Computed values

GeBiSbTe4 in I-4m2, #119 | DFT-LDA | volume: 30.9 Å3/atom
tetragonal La$_{2}$O$_{4}$Pt in I4/mmm, no. 139 | SCAN | volume: 14.9 Å3/atom
orthorhombic GeSn in Pmma, no. 51 | GGA-PBEsol | volume: 28.6 Å3/atom
BAs in P63/mmc | rev-vdW-DF2 | volume: 18.2 Å3/atom [measured: BAs (F-43m): volume = 13.63 Å³/atom (diffraction)]
trigonal AlBN$_{2}$ in P3m1, no. 156, -4.5% biaxial strain in the (0001) plane | GGA-PBE | volume: 7.8 Å3/atom
rhombohedral HfO$_{6}$SnZn$_{2}$ in R3, no. 146 | SevenNet-l3i5 (machine-learned potential) | volume: 11.8 Å3/atom
hexagonal AuPt in P-6m2, no. 187 | GGA-PBEsol | volume: 16.1 Å3/atom
rhombohedral CoOPtSe in R3m, no. 160, +0.75% uniaxial strain along [1-100] | MACE-MPA-0 (machine-learned potential) (remark: doubtful: it relaxed to a cell whose proportions differ from the given one's by over 8%) | volume: 14.9 Å3/atom
orthorhombic CdO$_{2}$Sn in Cmc2$_{1}$, no. 36 | rev-vdW-DF2 | volume: 15.3 Å3/atom
tetragonal BaO$_{9}$Ta$_{2}$Y$_{2}$ in I4/mmm, no. 139, at 4 GPa | MACE-MPA-0 (machine-learned potential) | volume: 13.7 Å3/atom
HfSnS4 in P-4m2 | DFT-LDA | volume: 20.5 Å3/atom
trigonal Mo$_{2}$N$_{3}$Ta in P-3m1, no. 164 | GGA-PBEsol | volume: 10.1 Å3/atom
LaSb3O8 in Cm | GGA-PBEsol | volume: 13.3 Å3/atom
orthorhombic HfO$_{9}$Pb$_{3}$Ti$_{2}$ in Cmmm, no. 65, at 4 GPa | GGA-PBEsol | volume: 12.4 Å3/atom
MgO in Fm-3m, at 6 GPa | PET-OMat-S (machine-learned potential) | volume: 9.3 Å3/atom [measured: MgO (Fm-3m) at ambient pressure: volume = 9.35 Å³/atom (300 K, diffraction)]
orthorhombic SiTi in Cmmm, no. 65 | optB88-vdW | volume: 14.8 Å3/atom
trigonal CMoNNb in P3m1, no. 156, +1% uniaxial strain along [0001] | GGA-PBEsol | volume: 10.3 Å3/atom
niningerite (MgS) | GGA-PBE | volume: 18.2 Å3/atom [measured: volume = 17.61 Å³/atom (diffraction)]
tetragonal Co$_{7}$Fe$_{8}$Pd in P4/mmm, no. 123 | EAM (force field) | volume: 11.6 Å3/atom
hexagonal MoSe$_{2}$Te$_{2}$W in P-6m2, no. 187 | optB88-vdW | volume: 24.3 Å3/atom
orthorhombic Cl$_{4}$MgZn in Cmmm, no. 65 | SevenNet-0 (machine-learned potential) | volume: 22.4 Å3/atom
monoclinic Ga$_{3}$In$_{3}$S$_{2}$Se$_{4}$ in Cm, no. 8, -2% uniaxial strain along [100] | r2SCAN+D3(BJ) | volume: 25.8 Å3/atom
orthorhombic C$_{2}$Ge$_{2}$NbSi$_{3}$ in Cmm2, no. 35 | GGA-PBE | volume: 15.8 Å3/atom
monoclinic HfNi$_{2}$Si$_{3}$Ti$_{2}$ in Pm, no. 6 | vdW-DF | volume: 15.4 Å3/atom
orthorhombic CoGe$_{2}$Ni in Pmc2$_{1}$, no. 26, +1.5% biaxial strain in the (100) plane | PET-OMat-S (machine-learned potential) | volume: 13.5 Å3/atom
trigonal S$_{7}$Se$_{3}$Sn$_{5}$ in P3m1, no. 156, P3m1 order with 20% unlike pairs | r2SCAN+D3(BJ) | volume: 23.9 Å3/atom
cubic perovskite CaMnO$_{3}$, at 2.5 GPa | r²SCAN | volume: 10.2 Å3/atom
rhombohedral AlLa$_{2}$O$_{6}$Sc in R-3, no. 148, -1.6% biaxial strain in the (0001) plane | SevenNet-0 (machine-learned potential) | volume: 12.1 Å3/atom
cubic BiPtY in F-43m, no. 216 | CHGNet 0.3.0 (machine-learned potential) | volume: 25.8 Å3/atom
monoclinic Br$_{8}$SbTa in P2/m, no. 10 | PET-OMat-S+D3(BJ) (machine-learned potential) | volume: 31.4 Å3/atom
tetragonal AsB$_{2}$N in P-4m2, no. 115, +1% biaxial strain in the (110) plane | rSCAN | volume: 9.7 Å3/atom
trigonal Mg$_{2}$O$_{3}$Zn in P-3m1, no. 164, -1.6% uniaxial strain along [0001] | rigid-ion Morse (force field) | volume: 9.3 Å3/atom